DFT results

formula & symmetry & system & theory & remark & result & lab value \\
\hline
ScIn2AlN4 & I-4 & - & MS0 & doubtful: it includes the strain energy of another functional's geometry & formation enthalpy -0.75 eV/atom & - \\
Y2CoZn & P4/mmm & (110) surface, 7.2 Å film & GGA-PBEsol & - & avg. NN distance r$_{NN}$ 2.814 angstrom; vertical distance between the film's topmost and bottommost nuclei 4.786 angstrom; shortest nearest-neighbor distance 2.615 angstrom & - \\
LaZn2GaGe & P4/nmm & neutral Ge-on-Ga antisite, 40-atom cell & GGA-PBEsol & - & density of states within about 0.4 eV of the Fermi energy 0.282 states/eV per atom & - \\
L12 TiPt$_3$ & Pm$\bar{3}$m & - & GGA-PBEsol & - & density of states within about 0.4 eV of the Fermi energy 0.736 states/eV per atom & - \\
YAu$_2$Si$_2$ & I4/mmm & Sb substituting for Si, 1 in 10 & LDA & - & density of states within about 0.4 eV of the Fermi energy 0.246 states/eV per atom & - \\
Sr$_2$LaAg$_6$ & - & (10$\bar{1}$0) thin film, about 14 Å thick ({11-20} on the underlying hexagonal axes), with Cu for the outermost Ag & GGA-PBEsol & - & calculated bandgap energy 0.00 eV & - \\
CsSnS3 & P-1 & (110) surface, 14.4 Å film & HISS & - & ionisation energy 6.26 eV & - \\
Sr$_4$CaCdAl$_{14}$ & I$\bar{4}$2m & - & vdW-DF & - & density of states within about 0.4 eV of the Fermi energy 0.347 states/eV per atom & - \\
SiSn & P4322 & (001) surface, 11.9 Å film, hydrogen-capped & GGA-PBEsol & - & calculated lowest direct band-gap energy E$_{dir}$ 0.939 eV & - \\
perite (PbBiO$_2$Cl) & - & (110) surface plane, 20.4 Å film & HSEsol & - & calculated bandgap energy 3.14 eV & PbBiO2Cl (Cmcm): optical gap = 2.45 eV (at an unstated temperature, by diffuse reflectance, on a powder) \\
CaO2 & C2/c & Y substituting for Ca, 25% Y & LDA & - & calculated gap between the highest occupied and lowest unoccupied levels 0.000 eV & - \\
SrSnF$_6$ & Fm$\bar{3}$m & In substituting for Sn, 1 in 4 & GGA-PBEsol & - & calculated widest DOS gap near the Fermi level E$_F$ 5.604 eV; calculated gap between the highest occupied and lowest unoccupied levels 0.000 eV & - \\
MnCo$_5$Ga$_6$ & Immm & - & GGA-PBEsol & - & density of states within about 0.4 eV of the Fermi energy 0.638 states/eV per atom; spin polarization around the Fermi energy -28.52 %; maximum site-projected spin moment 1.594 μB & - \\
Mg$_7$Pd$_2$Ag (11$\bar{2}$0) surface & P3m1 & 4.6 Å film & r²SCAN & - & avg. NN distance r$_{NN}$ 2.647 angstrom; vertical distance between the film's topmost and bottommost nuclei 2.974 angstrom; shortest nearest-neighbor distance 2.574 angstrom & - \\
CuNi2Ag3Al2 & Pmm2 & - & r²SCAN & - & V/N 14.0 Å^3/atom & - \\
Ga7AlP3As5 & Cm & Te substituting for As (site 4 of 5), 1 in 10 & HSE & - & calculated widest DOS gap near the Fermi level E$_F$ 1.606 eV; calculated gap between the highest occupied and lowest unoccupied levels 0.000 eV & - \\